First-principles data

orthorhombic bismuth vanadate (BiVO4) (Cmcm) was studied in PBE, where its formation energy equals -1.9 eV per atom.
Within PBE, cubic spinel zinc germanate is found to have a magnetization M of 0.0 Bohr magnetons per atom.
La2Pd2In (P4/mbm) was studied in r2SCAN, where its calculated band gap Eg equals 0.0 eV.
Within r2SCAN, tetragonal Ti3Pd5 (P4/mmm) is found to have a density of 9.13 g cm⁻³, an energy above the convex hull of competing phases of -1 meV/atom, an E_coh of 4.95 eV per atom and a density of states at the Fermi energy of 0.57 per eV per atom.
cubic strontium (Sr) (Fm-3m) was studied in r2SCAN, where its average volume per atom equals 57 Å3/atom. Experiment gives it a volume of 56.32 Å³/atom (diffraction).
CsScCl3 (P63/mmc) was studied in r2SCAN, where its magnetization M equals 0.0 Bohr magnetons per atom.
Within r²SCAN+rVV10, hexagonal Li5NSe (P-6m2) is found to have a calculated minimum direct band gap of 2.69 eV.
Mg3Pt5O12 (Cmmm) was studied in r2SCAN, where its calculated band gap Eg equals 1.5 eV.
Within r²SCAN+rVV10, triclinic TiPO3F3 (P-1) (spin polarization neglected) is found to have an average volume per atom of 13 Å3/atom.
rhombohedral CsYS2 (R3m) was studied in HSE06, where its calculated minimum direct band gap equals 3.80 eV and its density equals 4.07 g cm⁻³.
Cs2OsF6 (P-3m1) was studied in r²SCAN+rVV10 (remark: the magnetic order is undecided), where its magnetization M equals 0.0 Bohr magnetons per atom.
monoclinic LiIr2O3(OH)3 (Cm) was studied in r²SCAN+D4, where its site magnetic moment (max.) equals 0.43 Bohr magnetons, its μ0M equals 0.21 T and its E(lowest non-FM order) − E(FM) equals 3 meV per magnetic atom.
Within HSE06, Tl2MnF6 (P4/nmm) is found to have a site magnetic moment (max.) of 4.18 Bohr magnetons, a μ0M of 0.00 T and an E(lowest non-FM order) − E(FM) of -12 meV per magnetic atom.
orthorhombic BeSiO3 (Ibam) was studied in HSE06, where its calculated band gap Eg equals 7.5 eV.
orthorhombic Ti3MnPt2Si3 (Amm2) was studied in r2SCAN, where its density equals 8.56 g cm⁻³, its energy above the convex hull of competing phases equals 18 meV/atom, its E_coh equals 5.65 eV per atom and its density of states at the Fermi energy equals 0.52 per eV per atom.
hexagonal Gd2Os3Ir6B6 (P6/mmm) was studied in r2SCAN, where its bulk modulus equals 258 GPa.
triclinic H3POCl2 (P1) was studied in r²SCAN+D4, where its average volume per atom equals 16 Å3/atom.
triclinic K2Fe2O(AsO4)2 (P-1) was studied in r²SCAN+U, where its magnetization M equals 0.0 Bohr magnetons per atom.
Within r²SCAN+U, Cs2K2Ti3F13 (P4/mmm) is found to have an average volume per atom of 18 Å3/atom.
Within r²SCAN+rVV10, orthorhombic CsSbS2 (Pbcn) is found to have a magnetization M of 0.0 Bohr magnetons per atom.
rutile lead dioxide was studied in r²SCAN+rVV10, where its magnetization M equals 0.0 Bohr magnetons per atom.
hexagonal Pr3Co11B4 (P6/mmm) was studied in PBE, where its formation energy equals -0.2 eV per atom.
Within r2SCAN, hexagonal CsLiPt (P63/mmc) is found to have an average volume per atom of 29 Å3/atom.
orthorhombic PbCdIn2Te4 (I222) was studied in r²SCAN+rVV10, where its density equals 7.17 g cm⁻³, its energy above the convex hull of competing phases equals 97 meV/atom, its E_coh equals 2.84 eV per atom and its density of states at the Fermi energy equals 0.03 per eV per atom.
monoclinic Ti2ClF7 (Cm) was studied in r²SCAN+rVV10, where its density equals 2.99 g cm⁻³ and its E_coh equals 5.16 eV per atom.
B2 ScAl (Pm-3m) was studied in the RPA on formation and cohesion (on PBEsol's orbitals), where its ACFDT-RPA formation energy equals -0.46 eV per atom and its cohesive energy in the random-phase approximation equals 3.87 eV per atom.
tetragonal CaFe2PN4 (I-42m) was studied in r2SCAN, where its density equals 4.54 g cm⁻³, its E_coh equals 4.88 eV per atom and its density of states at the Fermi energy equals 0.24 per eV per atom.
NaAcF4 (P3) was studied in r²SCAN0, where its average volume per atom equals 15 Å3/atom.
cubic Cs2NaSbBr6 (Fm-3m) was studied in r2SCAN, where its calculated band gap Eg equals 2.8 eV.
Li3MnO4 (Pmn21) was studied in r²SCAN+U, where its calculated band gap Eg equals 2.1 eV.
Within r²SCAN+D4, monoclinic IrAsTe2Cl (P21) is found to have a magnetization M of 0.0 Bohr magnetons per atom.
Within r²SCAN+U, orthorhombic Sr2FeInO5 (Pnma) is found to have a site magnetic moment (max.) of 3.69 Bohr magnetons, a μ0M of 0.00 T and an E(lowest non-FM order) − E(FM) of -121 meV per magnetic atom.